Calculated properties

## Sr2CrSbO6 in C2/m
r2SCAN+U results
largest atomic magnetic moment: 2.43 μ_B
μ_0M_s: 0.00 T
energy gain of the FM state over the most stable alternative spin configuration: -1 meV per magnetic atom
measured: Sr2CrSbO6 (P-1): ordered moment 2.368 μB (for Cr, 2 K, neutron powder diffraction)

## elemental magnesium in Pm3̄n
r2SCAN meta-GGA results
density: 1.75 g/cm³
crystal binding energy relative to isolated atoms: 1.66 eV/atom
D(E_F): 0.296 per eV per atom
measured: Mg (P63/mmc): cohesive energy 36 kcal/mol (0 K, sublimation energy); Mg (phase not stated): density 1.74 g/cm³ (hexagonal)